Computed values

## TaSi$_3$C$_4$ (P3m1, no. 156)
GGA-PBE results
ΔH$_f$: -0.12 eV per atom

## La$_{16}$Fe$_4$Al$_9$ (Amm2, no. 38)
GGA-PBE results
computed band gap on the k-point mesh, which may exceed the true gap (0 if below 0.1 eV): 0.00 eV

## AgAlTe$_2$ (I$\bar{4}$2d, no. 122), (001)-plane biaxial strain: +0.8%
GGA-PBE results
computed minimum direct energy gap: 1.012 eV
experiment: unstrained AgAlTe2 (I-42d): band gap 2.35 eV

## GaBNP (P3m1, no. 156)
r²SCAN+rVV10 results
V/N: 13.2 A^3/atom

## SnSSe (C2/m, no. 12), -1% [010] uniaxial strain
PBE+D3(BJ) results
V/N: 24.1 A^3/atom

## ZrN (Fm-3m), on the lattice of TiN
GGA-PBE results
DOS within ~0.2 eV of E$_F$: 0.257 states/eV per atom
Fermi-surface average of v$_F$: 12.23 10⁵ m/s

## ordered Cd$_{0.5}$Hg$_{0.5}$S (P$\bar{4}$m2, no. 115)
HSE06@PBE results
computed band-gap energy: 1.19 eV

## Sr$_2$ZnSn$_3$O$_9$ (P4/mmm, no. 123), pressurized to 4.5 GPa
GGA-PBEsol results
V/N: 12.8 A^3/atom

## V$_5$Ga$_2$Sn (Fmmm, no. 69)
GGA-PBE results
ΔH$_f$: -0.12 eV per atom

## Re2CoSi (F-43m)
RPBE results
V/N: 13.6 A^3/atom

## Ba$_2$ScGaO$_4$F$_2$ (I4/mmm, no. 139), (110)-plane biaxial strain: +1%
WC results
V/N: 13.7 A^3/atom

## β-Fe$_2$PO$_5$, +1% [110] uniaxial strain
r²SCAN results
largest on-site spin moment: 3.902 μ_B
energy difference ΔE with respect to the unstrained lattice: 0.648 meV per atom
σ$_{uniaxial}$ (tensile > 0): 1.991 GPa
experiment: unstrained Fe2PO5 (Pnma): ordered moment 4.22 μB (for Fe, the larger of two iron sites, at 12.1 K)

## GeSi3 (P3m1)
PET-MAD-S 1.6 (machine-learned potential) results
V/N: 20.8 A^3/atom

## ordered TiSi$_{0.5}$Ge$_{0.5}$ (Pmmm, no. 47), (001)-plane biaxial strain: -1%
DFT-LDA results
DOS within ~0.2 eV of E$_F$: 0.590 states/eV per atom
energy difference ΔE with respect to the unstrained lattice: 1.929 meV per atom
half-trace of the in-plane stress tensor (compression negative): -2.207 GPa

## ordered Mg$_{0.75}$Zn$_{0.25}$O (Pmmm, no. 47), uniaxial [100] strain of -3%, laterally clamped
WC results
energy difference ΔE with respect to the unstrained lattice: 9.423 meV per atom
σ$_{uniaxial}$ (tensile > 0): -10.87 GPa

## δ-VN
DFT-LDA results
V/N: 8.3 A^3/atom
experiment: volume 8.79 Å³/atom (diffraction)

## Mg$_3$HgSTe$_3$ (Pmm2, no. 25)
GGA-PBE results
electron band mass: 0.16 mₑ

## NaY$_2$FeO$_6$ (R$\bar{3}$, no. 148), +1.5% [0001] uniaxial strain
mBJ results
hole conductivity effective mass (directional harmonic mean): 1.219 mₑ
largest on-site spin moment: 2.481 μ_B

## TaNbMoP$_3$ (Amm2, no. 38), +1% [100] uniaxial strain
r²SCAN results
first-shell Nb bond distance (max.): 2.539 Å
mean transverse strain ε$_{trans}$: -0.371 %

## ordered In$_{0.5}$Ga$_{0.5}$As (P4/mmm, no. 123), lattice fixed to that of InGaSb$_2$
GGA-PBE results
DOS within ~0.2 eV of E$_F$: 0.424 states/eV per atom
Fermi-surface average of v$_F$: 8.390 10⁵ m/s

## MgSnPbBr$_6$ (P312, no. 149), pressurized to 2 GPa
GGA-PBEsol results
V/N: 29.5 A^3/atom

## HgZnSSe (R3m, no. 160)
HSE results
computed minimum direct energy gap: 0.807 eV

## AuCuSn2 (P-3m1)
GGA-PBEsol results
remark: without LO-TO splitting
highest-frequency Γ mode without LO–TO splitting: 213 cm-1

## Li$_2$NbSbSe$_6$ (R$\bar{3}$, no. 148)
GGA-PBE results
softest optical mode frequency at q = 0 (negative if unstable): -67.75 cm-1